DFT results

1. WTeO6 in P21/c: the study of doping limits (r2SCAN+rVV10, against HSE06's band edges) n-type doping limit below the conduction-band bottom 0.24 eV, p-type doping limit above the valence-band top 1.85 eV
2. Pd3AuBi6Sb2 in R-3: r2SCAN+rVV10 bulk modulus 85 GPa
3. Li2ZnGe in F-43m: r2SCAN+rVV10 net magnetic moment 0.00 μB/atom
4. TiWCu in P4/nmm: DFT (r2SCAN) net magnetic moment 0.00 μB/atom
5. (11-20) TiNbGa surface in P63/mmc: the study of adsorption in HSE06+D4 (starting from r2SCAN's structures) adsorption energy of Cl by HSE06+D4 -3.04 eV
6. Hg4Te2SeS in I-4: r2SCAN+rVV10 net magnetic moment 0.00 μB/atom
7. MgCu2Zn9 in I41/amd: DFT (r2SCAN) density 6.96 g/cm³, energy above competing phases 56 meV/atom, cohesive energy 1.94 eV/atom, states at Fermi level 0.28 per eV per atom
8. TeSeO4 in Cc: r2SCAN+rVV10 volume 15.1 Å³/atom; vs measured: TeSeO4 (P1): volume = 15.14 Å³/atom (diffraction)